Simulation summary

[SevenNet-l3i5 (machine-learned potential)] InAu7O4 (space group C2/m, No. 12) (remark: doubtful: it relaxed to a cell whose proportions differ from the given one's by over 8%): E_f = -0.1 eV/atom
[GGA-PBE] GaAl2Sb3 (space group P3m1, No. 156): mean atomic volume = 30 Å^3/atom
[GGA-PBEsol] HfTiO4 (space group P21, No. 4), +3% [001] uniaxial strain, lateral dimensions fixed: ΔE vs. the undeformed cell = 7.962 meV per atom, uniaxial tensile stress (negative in compression) = 8.645 GPa
[rev-vdW-DF2] BAs (space group P63/mmc, No. 194), (0001) biaxial strain, ε = -1.5%: mean atomic volume = 18 Å^3/atom [experimental value: unstrained BAs (F-43m): volume 13.63 Å³/atom (diffraction)]
[GGA-PBEsol] V3Se4 (space group C2/m, No. 12), (001) biaxial strain, ε = +2%: magnetic moment per atom = 0.3 Bohr magnetons per atom
[r²SCAN] HgZnS2 (space group Cm), +1.6% biaxial strain in the (001) plane: lattice parameter along the a axis = 13.48 angstrom, lattice constant b = 4.028 angstrom, cell parameter along the c axis = 11.20 angstrom, theoretical density = 5.992 g/cc, ⟨d_NN⟩ = 2.399 angstrom, minimum first-shell distance around Hg = 2.550 angstrom
[MACE-MPA-0+D3(BJ) (machine-learned potential)] Mg2Zn3O5 (space group Imm2, No. 44), (010) biaxial strain, ε = +1%: ΔE vs. the undeformed cell = 1.676 meV per atom, mean biaxial stress (tension positive) = 2.218 GPa
[DFT-LDA] WMoAl10 (space group P312, No. 149), +1.5% strain applied along the [1-100] axis: mean density of states in a window of roughly ±0.4 eV centred on E_F = 0.184 states/eV per atom, ΔE vs. the undeformed cell = 2.326 meV per atom, uniaxial tensile stress (negative in compression) = 3.316 GPa
[GGA-PBEsol] MgAg2SnS4 (space group I-4): effective mass of electrons = 0.14 m₀
[HSE] ScNbP2Cl2 (space group Pm, No. 6): calculated VBM–CBM gap = 0.0 eV
[HSE06@PBE] rosiaite-type PbSb2O6, (10-10)-plane biaxial strain: +2.4%, cell clamped out of plane: calculated VBM–CBM gap = 3.2 eV [experimental value: unstrained PbSb2O6 (P-31m): band gap 3.54 eV (powder, UV-vis diffuse reflectance)]
[GGA-PBE] RuCu9Al2 (space group P-3m1, No. 164), at 2.5 GPa: calculated VBM–CBM gap = 0.0 eV
[r²SCAN] CdHg3Zn2S6 (space group P3m1, No. 156): hole effective mass (harmonic mean over directions) = 0.289 m₀
[GGA-PBE] hexagonal-diamond Ge (space group P63/mmc), +3.6% biaxial strain in the (10-10) plane, other dimensions held: lowest optical phonon frequency at Γ (imaginary shown as negative) = 55.68 cm-1
[HSE06@PBE] In2GaAlP4 (space group P-4m2, No. 115), (001) biaxial strain, ε = -1%: calculated VBM–CBM gap = 2.1 eV [experimental value: unstrained Al0.25Ga0.25In0.5P (alloy, F-43m): band gap 2.25 eV (disordered alloy, at direct-indirect crossover composition)]
[rVV10] Ge2SSe (space group Pmn21, No. 31), shear strain of +1.2% between the [100] and [001] directions: ⟨d_NN⟩ = 2.538 angstrom, minimum first-shell distance around Ge = 2.474 angstrom, longest Ge–X distance (X = first-shell neighbor) = 2.631 angstrom
[PET-MAD-S 1.6 (machine-learned potential)] cubic Sc2O3 (space group Ia-3): lowest optical phonon frequency at Γ (imaginary shown as negative) = 161.0 cm-1
[BLYP] Mn2SeTe (space group P-6m2, No. 187), (11-20) biaxial strain, ε = +1%: magnetic moment per atom = 0.0 Bohr magnetons per atom
[GGA-PBEsol] ScHfMo2Ga2 (space group Amm2, No. 38), +3% [010] uniaxial strain, lateral dimensions fixed (remark: doubtful): ΔE vs. the undeformed cell = 10.05 meV per atom
[GGA-PBEsol] SrGa2 (space group P6/mmm): theoretical density = 5.017 g/cc, ⟨d_NN⟩ = 2.791 angstrom, lattice parameter along the a axis = 4.291 angstrom, cell parameter along the c axis = 4.712 angstrom, mean bond length between the Sr site and its 12 nearest neighbours = 3.419 angstrom [experimental value: a = 4.344, c = 4.732 Å (AlB2 type)]
[GGA-PBEsol] CaTiO3 (space group P4mm, No. 99): lowest optical phonon frequency at Γ (imaginary shown as negative) = 134.7 cm-1, mean electronic dielectric constant ε_∞ = 5.542, directionally averaged long-wavelength refractive index = 2.354 [experimental value: CaTiO3 (Pnma): electronic permittivity 6 (from n squared); CaTiO3 (perovskite, Pnma): refractive index 2.38 (at 589 nm, mean index)]
[PET-OMAD-S (machine-learned potential)] Mg3CdO4 (space group Pm-3m), +2% biaxial strain in the (001) plane: ΔE vs. the undeformed cell = 6.521 meV per atom, mean biaxial stress (tension positive) = 4.700 GPa
[GGA-PBE] YScF6 (space group P-3m1) (remark: doubtful): hole effective mass (harmonic mean over directions) = 3.073 m₀
[r²SCAN] Cs2AuCuO2 (space group C2/m, No. 12): hole effective mass (harmonic mean over directions) = 0.582 m₀